DFT results

Q: What does GFN1-xTB (tight binding) give for Ge2Si (I-4m2) (-1% biaxial strain in the (001) plane)?
A: The cell volume per atom is 23 Å³/atom.

In experiments on unstrained CuSe (P63/mmc), the volume is 19.31 Å³/atom (diffraction).
Q: What does LDA give for CuSe (P4/nmm) (+0.8% biaxial strain in the (001) plane)?
A: The cell volume per atom is 18 Å³/atom.